First-principles data

According to DFT-LDA, Cd2SeTe [P3m1] has a volume of 29.7 Å³ per atom.

At the Tersoff (force field) level, wurtzite ZnO shows a volume of 11.8 Å³ per atom. When it is measured, the volume is 11.90 Å³/atom (293 K, diffraction).